Calculated properties

La2CoGa8 [P4/mmm], uniaxial [100] strain of -1% by DFT-PBEsol → volume 19 Å³/atom
Fe3Au8 [C2/m], (010)-layered antiferromagnetic order by DFT-HSE06 → density of states within about 0.4 eV of the Fermi level 0.282 states/eV per atom, largest spin moment on one atom 3.668 μB
FeIr3 [Pm-3m], biaxially strained by +1.5% in the (111) plane by DFT-PBEsol → volume 14 Å³/atom
SrPd2Si2 [P4/nmm], strained +3.38% in shear between [001] and [110] by DFT-r2SCAN → mean distance to the nearest neighbour 2.617 Å, shortest distance from Sr to its first shell of neighbours 3.235 Å, longest distance from Sr to its first shell of neighbours 3.792 Å
HfZrNb2Ga2 [P4/nmm] by PET-MAD-S 1.6 (machine-learned potential) → highest zone-centre vibration of the computed cell 237.8 cm⁻¹, energy relative to the P4/mmm order -0.401 meV/atom
MnFe4Co2Ni [I4/mmm] by DFT-r2SCAN → elastic constant C13 137.6 GPa, elastic constant C33 262.1 GPa, elastic constant C44 121.0 GPa, largest spin moment on one atom 2.994 μB, orbital moment of the most magnetic element 0.043 μB, Poisson's ratio (Hill average) 0.278
Hf4MnFe3 [P4/mmm], P = 4 GPa by DFT-r2SCAN → net moment 0.0 μB/atom
beta-MoSi2 [P6222], +3% uniaxial strain along [0001] by SevenNet-0 (machine-learned potential) → volume 14 Å³/atom; vs expt.: unstrained MoSi2 (I4/mmm): volume 13.42 Å³/atom (diffraction)